First-principles data

r2SCANh run on AlN (Fm-3m), +2.4% biaxial strain in the (001) plane, other dimensions held finished: calculated energy band gap = 5.58 eV [lab value: unstrained AlN (2H, P63mc): band gap 6.2 eV (300 K)]
PBEsol run on Rh2AgIn (P4/mmm), on the lattice of Rh2ZnIn finished: calculated energy band gap = 0.00 eV
vdW-DF3-opt1 run on Ti₄SnPN₂ (P-6m2) finished: calculated energy band gap = 0.00 eV
HISS+SOC run on InAlAsSb (Pmm2), -1.2% uniaxial strain along [010] finished: calculated energy band gap = 1.13 eV
GW (G0W0@PBEsol) run on AlNbO4 (P2/c), +2% biaxial strain in the (100) plane, other dimensions held finished: calculated energy band gap = 4.82 eV
HSE06 run on K₂Li₂SeTe (P4mm), -2.4% uniaxial strain along [110] finished: calculated energy band gap = 3.21 eV
HSE06 run on Sr₃La₄O₉ (R32) finished: calculated energy band gap = 4.59 eV
HSE06 run on AlSiTe (R-3m) finished: calculated energy band gap = 1.49 eV
r²SCAN run on MnFePt₂ (I-4m2) finished: calculated energy band gap = 0.00 eV
r2SCAN+SOC run on Nb3Ag2 (I4/mmm) finished: calculated energy band gap = 0.00 eV
HSE06 run on Rb₂SeCl₄Br₂ (I4/mmm) finished: calculated energy band gap = 2.73 eV
DD-r2SCANH run on Al₇NP₆ (I-4m2), on the lattice of Ga7NP6 finished: calculated energy band gap = 2.48 eV
HISS run on WMo₂S₅Te (Cm) finished: calculated energy band gap = 1.47 eV
HSE06 run on TaTiNb₄Si₄ (P4/m), +1% biaxial strain in the (001) plane finished: calculated energy band gap = 0.00 eV
PBEsol run on In₂GaP₃ (P3m1), -2.25% biaxial strain in the (0001) plane finished: calculated energy band gap = 0.61 eV
HSE06 run on CoBiS (Pmn2₁) (remark: doubtful) finished: calculated energy band gap = 0.25 eV
PBEsol run on ordered Ge₀.₂₅Si₀.₇₅ (Cc), +1.5% uniaxial strain along [100] finished: calculated energy band gap = 0.00 eV
HSE06 run on BiNbO₄ (I4₁/amd) finished: calculated energy band gap = 3.94 eV [lab value: BiNbO4 (phase not stated): band gap 3.5 eV]
HSE06 run on BeCu2SnSeS3 (P1), at 20 GPa finished: calculated energy band gap = 2.13 eV
PBEsol run on Au₅Zn (P2/m) finished: calculated energy band gap = 0.00 eV
PBEsol+DMFT run on CrCo₂Al (I4/mmm) finished: calculated energy band gap = 0.00 eV [lab value: CrCo2Al (L2_1, Fm-3m): band gap 0 eV (metallic, no gap)]
HSE06 run on Ti₂Sn₃C₅ (R3m) finished: calculated energy band gap = 1.44 eV
HSEsol+SOC run on Cu₆Al₂B (Fm-3m) finished: calculated energy band gap = 0.00 eV
HSE06 run on Ta₂AgPdAl₂ (C2/m) finished: calculated energy band gap = 0.00 eV
r2SCAN+rVV10 run on TiNiC (P-62m) finished: calculated energy band gap = 0.00 eV
DD-r2SCANH+SOC run on AlGeTe3 (P-31m) finished: calculated energy band gap = 1.55 eV
rVV10 run on SnSi2Ge3 (Cm), +1% biaxial strain in the (001) plane finished: calculated energy band gap = 0.00 eV
HSE06+D3(BJ) run on GeP (P-6m2) finished: calculated energy band gap = 0.00 eV [lab value: GeP (C2/m): band gap 0.9 eV]
BEEF-vdW run on TiSnTaS₆ (P3m1) (remark: doubtful: it relaxed to a cell whose proportions differ from the given one's by over 8%) finished: calculated energy band gap = 0.00 eV
TM run on zircon-type YVO₄, -4.5% biaxial strain in the (001) plane, other dimensions held finished: calculated energy band gap = 3.07 eV [lab value: unstrained YVO4 (I41/amd): band gap 3.8 eV]
rev-vdW-DF2 run on keutschite (AgCu₂AsS₄) finished: calculated energy band gap = 0.00 eV
HSE06 run on TaAlB (Cmcm), on the lattice of MoAlB finished: calculated energy band gap = 0.00 eV